monoclinic TaNi3 by optB86b-vdW → total magnetic moment per atom 0.00 Bohr magnetons per atom
Pb2NbO2(SeO3)2Cl (P21, #4) by SCAN → cell volume per atom 16.6 Å³/atom; vs measured: volume 16.40 Å³/atom (293 K, diffraction)